Simulation summary

crystal, symmetry, system, method, remark, CBM effective mass [m_e], experiment
beta-quartz SiO2, -, (0001) plane strained biaxially by -0.5%, PBEsol, -, 0.52, "SiO2 (amorphous): electron mass = 0.5 m_e (film, tunnelling effective mass, thermally grown thin oxide, Fowler-Nordheim tunnelling)"
Ba4HfSnZr2O12, "P4/mmm, #123", -, LDA, doubtful, 0.51, -
HfZr2O6, "C2, #5", -, AM05, -, 0.64, -
CsTlGe2Cl6, P4/mmm, -, PBEsol, doubtful: the result may have an error that comes from the set-up or the analysis, 0.12, -
Li2SrNb2O7, "I4/mmm, #139", "(001) biaxial strain, ε_∥ = +3%, ε_⊥ = 0", PBEsol, doubtful: the differences between the cells may be largely numerical noise or rounding, 0.42, -
Au4PF, P-43m, -, PBEsol, -, 0.14, -
KLiTe, "P4/nmm, #129", (001) plane strained biaxially by +3%, WC, -, 0.24, -
ordered Na0.5Li0.5SbSe2, "Pmm2, #25", -1% uniaxial strain parallel to [001], PBE, doubtful: the gap is so narrow that the bands may be inverted, 0.06, -
In5AlP6, "Cm, #8", +3% uniaxial strain parallel to [001], RPBE, -, 0.08, -
BaPbTi2O6, "Pm, #6", -, PBE, -, 0.84, -
ordered Ga0.25Al0.75As0.25Sb0.75, "Cm, #8", -, PBEsol, -, 0.06, -
ScGaO3, "R3c, #161", with the lattice vectors of ScAlO3, vdW-DF-C09, -, 0.58, -
ordered In0.625Ga0.125Al0.25N, "Cm, #8", (001) plane strained biaxially by -1.2%, PBEsol, -, 0.10, -
ordered Ge0.9Si0.1, "I-4m2, #119", -, PBEsol, doubtful: the gap is so narrow that the bands may be inverted, 0.12, -
ordered MgSn0.5Ge0.5O3, "R3, #146", -, r2SCAN+D3(BJ), -, 0.33, -
Al5GaN6, P31m, -, PBEsol, -, 0.28, -
InGaZnO4, R3m, "+3% uniaxial strain along [0001], other dimensions held", PBEsol, -, 0.17, unstrained InGaZnO4 (R-3m): electron mass = 0.2 m_e (Seebeck coefficient against carrier density)
LiBiSeTe, Pmn21, -, GLLB-SC, -, 0.31, -
SnGe3O8, C2/m, "+1% uniaxial strain along [001], other dimensions held", RPBE, -, 0.23, -
loellingite FeAs2, -, -, vdW-DF, doubtful: the gap is so narrow that the bands may be inverted, 1.86, -
La3ScO6, "Cm, #8", with the lattice vectors of La3YO6, r2SCAN, -, 1.81, -
GaAlAs2, Cm, -, PBEsol, -, 0.09, -
NbBr5, "I4/m, #87", -, PBE+D3(BJ), -, 0.97, -
hexagonal Gd2O3, P-3m1, +1% biaxial strain in the (0001) plane, r2SCAN, -, 0.76, -
I2O5, "P2_1/c, #14", (010) plane strained biaxially by +3%, vdW-DF-C09, -, 0.84, -
ordered K2Te0.75Se0.25, "Pm-3m, #221", -, WC, -, 0.31, -
Hf3S4Se2, -, "atomically thin sheet, biaxial strain ε_∥ = -1.5%", WC, doubtful, 0.37, -
ordered WSe1.5Te0.5, "P3m1, #156", (0001) plane strained biaxially by +2%, MS2, -, 0.46, -
AlBN2, "P-6m2, #187", P = 2 GPa, MS2, -, 0.64, -
CaTiO3, "Pm-3m, #221", with the lattice vectors of CaZrO3, LDA, -, 0.62, -
ordered AlAs0.75Sb0.25, "Cm, #8", -, PBEsol, -, 0.12, -
Hf2ZrTiO8, I-42m, -1% uniaxial strain along [110], r2SCAN, doubtful, 2.61, -